Measurements on unstrained BaTiO3 (Pm-3m) find a volume of 13.61 Å³/atom (diffraction). cubic BaTiO3 in Pm-3m (-2.4% biaxial strain in the (001) plane) was studied in DFT-PBEsol, where its mean atomic volume equals 12 Å^3/atom.
CuSrO₆I in P3̄1m was studied in DFT-r2SCAN, where its mean atomic volume equals 14 Å^3/atom.
Within PET-OMat-S (machine-learned potential), BiYLa₂Te₂ in Imm2 is found to have a mean atomic volume of 33 Å^3/atom.
Experiment gives unstrained AuSn (P63/mmc) a volume of 22.35 Å³/atom (diffraction). Within DFT-PBEsol, δ-AuSn in P63/mmc (+1% biaxial strain in the (0001) plane) is found to have a mean atomic volume of 23 Å^3/atom.
Within r2SCAN-L, Bi2Ir2O7 in Fd-3m (+1.5% biaxial strain in the (111) plane) is found to have a mean atomic volume of 13 Å^3/atom.
Within DFT-HSE06, Bi₂TiSb in Cmc2₁ is found to have a mean atomic volume of 25 Å^3/atom.
Within rev-vdW-DF2, Hf3TiSe5Te3 in P3m1 (+0.8% uniaxial strain along [1-100]) is found to have a mean atomic volume of 26 Å^3/atom.
Within DFT-PBEsol, IrMoTiSi₃ in Amm2 is found to have a mean atomic volume of 14 Å^3/atom.
Within DFT-PBEsol, Al₃PtIrMo₃ in P3 (P3 order with 58% unlike pairs) is found to have a mean atomic volume of 15 Å^3/atom.
Within DFT-HSE06, ScNa₂PSe₂S₂ in P2/m is found to have a mean atomic volume of 21 Å^3/atom.
Within optPBE-vdW, ordered As₂Se₀.₅S₀.₅ in P3̄m1 is found to have a mean atomic volume of 23 Å^3/atom.
PbPdF₆ in R3̄m was studied in DFT-PBEsol, where its mean atomic volume equals 13 Å^3/atom.